Ce2PdIn8 (P4/mmm, no. 123), uniaxial strain ∥ [100]: +3% / PBEsol+SOC / net spin moment 0.11 μ_B/atom
La2Mn3ZnSi4 (P-4m2) / r²SCAN / net spin moment 0.81 μ_B/atom
CoFeBi2O8 (Cmmm, no. 65), (100) biaxial strain, ε = +1.5% / PBEsol / net spin moment 0.37 μ_B/atom
KReF6 (Fm-3m, no. 225), uniaxial strain ∥ [110]: +1% / WC / net spin moment 0.25 μ_B/atom
Fe7Pd (I4/mmm, no. 139), using the Fe7Ni cell parameters / PBEsol / net spin moment 2.10 μ_B/atom
Ni2CoSn (F-43m, no. 216) / BEEF-vdW / net spin moment 0.30 μ_B/atom
LaMnNP (P4/nmm, no. 129), ferromagnetically ordered / r²SCAN / net spin moment 0.47 μ_B/atom
MnFe5CoGe (P2/m, no. 10), (100) biaxial strain, ε = +2% / HSE06 / net spin moment 2.50 μ_B/atom
CoNiAl (P3m1, no. 156) / HSE06 (remark: doubtful: the cell isn't fully relaxed) / net spin moment 0.86 μ_B/atom
SrMnTeO6 (P312) / DD-r2SCANH / net spin moment 0.33 μ_B/atom
Co4Ga (I4/m) / LDA / net spin moment 0.93 μ_B/atom
inverse Heusler Fe2CoSi (F-43m), +3% biaxial strain in the (001) plane / r²SCAN / net spin moment 1.39 μ_B/atom; vs measured: unstrained Fe2CoSi (F-43m): saturation moment per atom 1.22 μB (polycrystal, 5 K, SQUID magnetometry at 5 T)
B2 CuTi / WC / net spin moment 0.42 μ_B/atom
L12 Ni3Au / WC / net spin moment 0.40 μ_B/atom; vs measured: Ni0.75Au0.25 (alloy, Fm-3m): saturation moment per atom 0.32 μB (quenched solid solution, from saturation magnetisation extrapolated to 0 K)
VO2 (Fmm2, no. 42), using the TaO2 cell parameters / LDA / net spin moment 0.13 μ_B/atom
Mn2Ir5Rh5 (Pmmm, no. 47) / TM / net spin moment 0.33 μ_B/atom